crystal	symmetry	functional	result	experimental value
LiPtRbTe2	P21/m	hybrid DFT (HSE06)	calculated bandgap energy 1.37 eV	-
I6PdPt2	P21/c	r²SCAN+rVV10	magnetic moment 0.00 μB per atom	-
CrSBr	Pmmn	DFT (PBE)	heat of formation -0.77 eV/atom	-
CaK3MgO6Sb	C2	DFT (r2SCAN)	magnetic moment 0.00 μB per atom	-
HgNa2P2Sr	Pmc21	hybrid DFT (HSE06)	calculated bandgap energy 0.64 eV	-
AlNaP2	I-4m2	r²SCANh	heat of formation -0.36 eV/atom	-
Au4Ga2MgSc2	Amm2	DFT (r2SCAN)	mass density 10.54 g/cc; E_hull (compound itself excluded from the hull) 44 meV/atom; E_coh per atom 3.90 eV/atom; Fermi-level density of states 0.52 per eV per atom	-
ordered CsBa0.5Sr0.5I3	C2/m	r²SCAN+rVV10	magnetic moment 0.00 μB per atom	-
Cd2H2PdRh	P4/mmm	DFT (r2SCAN)	modulus of rigidity 33 GPa; E 90 GPa	-
CuGaRh2	Fm-3m	DFT (r2SCAN)	occupied Cu d-band center -2.44 eV	-
KTl5S3	Cm	r²SCAN+rVV10	mean atomic volume 29.4 Å^3/atom	-
magnesite (MgCO3)	R-3c	DFT (PBE)	heat of formation -2.03 eV/atom	formation enthalpy -1095.8 kJ/mol (magnesite, 298.15 K)
Ba2CaLi3	P63/mmc	DFT (r2SCAN)	magnetic moment 0.00 μB per atom	-
Na3O9Ti4	C2/m	DFT (r2SCAN)	mass density 3.87 g/cc; E_hull (compound itself excluded from the hull) 125 meV/atom; E_coh per atom 5.81 eV/atom; Fermi-level density of states 0.13 per eV per atom	-
Ba2AgUO6	I4/m	DFT (r2SCAN)	calculated bandgap energy 0.52 eV	-
Pt2ScY	Pmn21	DFT (r2SCAN)	calculated bandgap energy 0.00 eV	-
PbBiCuFe2Se6	Cm	r²SCAN linear response	magnon bandwidth from linear-response theory 134 meV; θ_CW (linear response) -935 K; spin-wave velocity v_sw from linear-response theory 58.3 km s⁻¹	-
OsRhSb5Se	P1	hybrid DFT (HSE06)	calculated bandgap energy 0.27 eV	-
FeSe2	Pa-3	DFT (r2SCAN)	r2SCAN high-frequency relative permittivity 17.65	-
Cs2F6GaMo	Fm-3m	r²SCAN+U	largest atomic magnetic moment 1.75 μ_B; net magnetization 0.00 T; E(lowest non-FM order) − E(FM) 0.0 meV per magnetic atom	-
MgNiO6Pt2	Cmmm	r²SCAN+U	mean atomic volume 10.6 Å^3/atom	-
Co2Fe5Ge	Fmmm	DFT (PBE)	largest atomic magnetic moment 2.68 μ_B; net magnetization 1.84 T; absolute spin polarisation at the Fermi level 24 %; E(lowest non-FM order) − E(FM) 137 meV per magnetic atom	-
BeFe4P	P-3m1	DFT (r2SCAN)	largest atomic magnetic moment 2.51 μ_B; net magnetization 1.52 T	-
SiNBr	Pca21	DFT (r2SCAN)	mass density 3.48 g/cc; E_hull (compound itself excluded from the hull) 7 meV/atom; E_coh per atom 4.72 eV/atom	-
LaCr2Si2	I4/mmm	DFT (PBE)	magnetic moment 0.00 μB per atom	-
B5Cr2EuSi	Imm2	DFT (PBE)	largest atomic magnetic moment 6.46 μ_B; net magnetization 0.00 T; absolute spin polarisation at the Fermi level 0.0 %; E(lowest non-FM order) − E(FM) -7 meV per magnetic atom	-
Bi2CuO4	Pnnm	DFT (r2SCAN)	calculated smallest direct band-gap energy E_g,dir 1.49 eV	-
LiMgPtSb	F-43m	DFT (PBE)	mass density 8.09 g/cc; E_coh per atom 3.28 eV/atom; Fermi-level density of states 0.16 per eV per atom	-
MnO2	Pbcn	DFT (r2SCAN)	largest atomic magnetic moment 2.40 μ_B; net magnetization 0.00 T; E(lowest non-FM order) − E(FM) -46.3 meV per magnetic atom	MnO2 (rutile, P42/mnm): ordered moment 2.34 μB (for Mn, neutron scattering)
Br4CaEu4F6	I4/mmm	r²SCAN+U, with Eu²⁺ and U = 5 eV	r2SCAN+U band gap including 4f electrons 3.41 eV	-
HfMgO3	R32	PBE0	heat of formation -3.25 eV/atom	-
Cl5N3RbRe	Immm	r²SCAN+rVV10	mass density 3.14 g/cc; E_hull (compound itself excluded from the hull) 31 meV/atom	-